Simulation summary

rock-salt TiC in Fm-3m, at 5 GPa / GGA-PBEsol / volume: 10 Å³ per atom; vs lab value: TiC (Fm-3m) at ambient pressure: volume 10.13 Å³/atom (diffraction)